Computed values

- RbHgAs [P6_3/mmc]: DFT (r2SCAN) shear modulus 17 GPa, Young's modulus 43 GPa
- Ho2GaSb4 [P-4m2]: r²SCAN+rVV10 shear modulus 31 GPa, Young's modulus 78 GPa
- CsCl-type SrO: DFT (r2SCAN) shear modulus 34 GPa, Young's modulus 92 GPa [experiment: SrO (Fm-3m): shear modulus = 58.7 GPa, Young's modulus = 146.9 GPa (240 K, Hill average of single-crystal elastic constants)]
- Li2Cd3O4 [C2/m]: DFT (r2SCAN) shear modulus 40 GPa, Young's modulus 105 GPa